Simulation summary

Task: estimate the HSE03 result for rhombohedral ordered Sr1.75Ca0.25RuGa (R3m).
Answer: volume 33 Å³/atom

Q: What does r²SCAN give for In5N2P3 (Cm)?
A: The unit-cell parameter a is 13.07 Å, the lattice parameter b is 3.913 Å and the c is 9.583 Å.

Task: estimate the HSE result for triclinic ordered Cs0.25Rb0.75Se3 (P1).
Answer: formation energy from the elements -0.6 eV/atom

Q: What does optB88-vdW give for rhombohedral Hf4TaC5 (R-3m)?
A: The DOS within ~0.4 eV of EF is 0.201 states/eV per atom.

Q: What does r²SCAN give for the (110) surface of TaNb10 (C2/m) (9.6 Å film)?
A: The DOS within ~0.2 eV of EF is 1.010 states/eV per atom.

Q: What does HISS give for tetragonal SrCd2Ge2 (1 0 0) (I4/mmm) (slab thickness = 8.9 Å)?
A: The vacuum work function is 3.4 eV.

Measurements on bulk BaY2NiO5 (Immm) find a band gap of 2.3 eV (photoemission and inverse photoemission).
Q: What does PBEsol+DMFT give for orthorhombic BaY2NiO5 (1 0 0) (Immm) (slab thickness = 5.6 Å) (remark: not the ground state)?
A: The calculated energy band gap is 2.4 eV.

Q: What does MS0 give for orthorhombic ordered Hg0.4Zn0.6S0.4Te0.6 (Imm2) (remark: doubtful: it includes the strain energy of another functional's geometry)?
A: The formation energy from the elements is -0.4 eV/atom.

Task: estimate the PBEsol+DMFT result for rhombohedral IrNi2AgO6 (R3).
Answer: max. long-lived d moment (PM state) 1.589 Bohr magnetons and largest equal-time local magnetic moment of any d shell 1.776 Bohr magnetons

Task: estimate the HSE result for SrSiO3 (Pm-3m).
Answer: unit-cell parameter a 3.649 Å

Q: What does r2SCAN+rVV10 give for monoclinic Ir8Rh2Co (C2/m)?
A: The volume is 14 Å³/atom.

Q: What does GGA-PBEsol give for trigonal GaB2P2Sb (11-20) (P3m1) (slab thickness = 7.2 Å)?
A: The conduction band minimum below the vacuum level is 4.7 eV.

Task: estimate the HSE result for the Va_Mo^{0} defect (next to 3 Se and 3 Te) in a sheet of ZrMo2Se4Te2 (27-atom cell, μi = μi(pure element)) (remark: doubtful: it includes the strain energy of another functional's geometry).
Answer: defect formation enthalpy ΔHf 3.5 eV

Q: What does GGA-PBEsol give for the Va_Y^{0} defect in hexagonal CaYPd6 (P-6m2) (48 atoms/cell)?
A: The DOS within ~0.4 eV of EF is 0.837 states/eV per atom.

Q: What does GGA-PBEsol give for tetragonal RuIr4 (1 0 0) (I4/m) (slab thickness = 9.0 Å)?
A: The vacuum work function is 5.2 eV.

Task: estimate the PET-OMat-S (machine-learned potential) result for tetragonal ScNi5Al4 (1 1 0) (P4/mmm) (slab thickness = 6.1 Å).
Answer: surface formation energy 1.4 J m-2

Task: estimate the GGA-PBEsol result for the (100) surface of ErOs2Si2 (I4/mmm) (6.2 Å film).
Answer: calculated energy band gap 0.0 eV

Task: estimate the HSE12 result for monoclinic TlHfS2F (0 1 0) (P21/m) (slab thickness = 3.6 Å).
Answer: calculated energy band gap 3.3 eV

Q: What does r²SCAN give for orthorhombic SrZn2Al5 (1 0 0) (Immm) (slab thickness = 10.4 Å)?
A: The DOS within ~0.2 eV of EF is 0.329 states/eV per atom.

Q: What does GGA-PBEsol give for hexagonal CoSn (10-10) (P63/mmc) (slab thickness = 6.7 Å)?
A: The DOS within ~0.2 eV of EF is 0.983 states/eV per atom.

Q: What does GGA-PBEsol give for tetragonal ScZrZn2 (1 1 0) (P4/mmm) (slab thickness = 11.5 Å)?
A: The vacuum work function is 3.9 eV.

Task: estimate the r²SCAN result for tetragonal ordered In0.6Ga0.4Te (1 0 0) (I4/mmm) (slab thickness = 8.6 Å).
Answer: average distance from each atom to its closest neighbor 2.903 Å, vertical distance between the film's topmost and bottommost nuclei 7.605 Å and shortest interatomic distance 2.785 Å

Task: estimate the r²SCAN result for monoclinic Hf4CoBi2 (C2/c).
Answer: unit-cell parameter a 12.16 Å, lattice parameter b 11.02 Å and c 5.154 Å

Q: What does PBEsol+DMFT give for monoclinic Mn2Ni3 (C2/m)?
A: The max. long-lived d moment (PM state) is 0.686 Bohr magnetons, the largest equal-time local magnetic moment of any d shell is 2.176 Bohr magnetons and the quasiparticle mass renormalisation is 1.861.